Simulation summary

Formula	Symmetry	Case	Theory	Lattice parameter a [Å]	Lattice parameter b [Å]	Unit-cell edge length c [Å]	D$_{calc}$ [g/cm³]	Mean nearest-neighbour distance [Å]	d$_{min}$(B–first shell) [Å]	measured
monoclinic C$_{5}$H$_{5}$BO$_{4}$	P2$_{1}$/c, No. 14	+1.2% biaxial strain in the (001) plane	r²SCAN+D3(BJ)	3.656	14.36	11.13	1.601	1.142	1.355	C5H5BO4 (P21/c): a = 3.66, b = 14.252, c = 11.447 Å (100 K, on the paper's own axes)